HSE06 hybrid DFT predicts that MgHgO2 (space group #166) has a bulk modulus in HSE06 of 103 GPa, a shear modulus in HSE06 of 30 GPa and a Young's modulus in HSE06 of 82 GPa.
HSE06 hybrid DFT predicts that SrZn2Sb2 (space group #164) has a bulk modulus in HSE06 of 46 GPa, a shear modulus in HSE06 of 21 GPa and a Young's modulus in HSE06 of 54 GPa.
HSE06 hybrid DFT gives rhombohedral GaF3 (remark: relaxed again to a volume 10% larger than its try's) a bulk modulus in HSE06 of 35 GPa, a shear modulus in HSE06 of 47 GPa and a Young's modulus in HSE06 of 97 GPa. When it is measured, the bulk modulus is 28 GPa (powder, angle-dispersive X-ray diffraction up to 10 GPa).
HSE06 hybrid DFT predicts that Cs2Li2GeO4 (space group P-1) has a bulk modulus in HSE06 of 37 GPa, a shear modulus in HSE06 of 19 GPa and a Young's modulus in HSE06 of 49 GPa.